{"compound": "Cu₃TaS₂Te₂", "space_group": "Cmm2, no. 35", "method": "r2SCAN meta-GGA", "formation energy from the elements [eV/atom]": -0.53}
{"compound": "PbCd₄Se₅", "space_group": "I-4, no. 82", "method": "DFT (PBEsol)", "formation energy from the elements [eV/atom]": -0.49}
{"compound": "Pb5HgS6", "space_group": "P-3m1", "method": "SevenNet-l3i5 (machine-learned potential)", "formation energy from the elements [eV/atom]": -0.44}
{"compound": "chalcopyrite copper indium disulfide", "space_group": "I-42d, no. 122", "method": "HSE06 hybrid DFT", "remark": "doubtful: it includes the strain energy of another functional's geometry", "formation energy from the elements [eV/atom]": -0.62, "observed": "formation enthalpy = -221.7 kJ/mol"}
{"compound": "CrCo₈", "space_group": "I4/mmm, no. 139", "method": "optB88-vdW", "remark": "doubtful: it includes the strain energy of another functional's geometry", "formation energy from the elements [eV/atom]": 0.04}
{"compound": "Cs₂SbO₃F", "space_group": "I4mm, no. 107", "method": "r2SCAN meta-GGA", "formation energy from the elements [eV/atom]": -1.93}
{"compound": "Al₃BN₂Sb₂", "space_group": "P3m1, no. 156", "method": "optB86b-vdW", "formation energy from the elements [eV/atom]": -0.38}
{"compound": "In4P3As", "space_group": "P3m1", "method": "HSE06 hybrid DFT", "formation energy from the elements [eV/atom]": -0.33}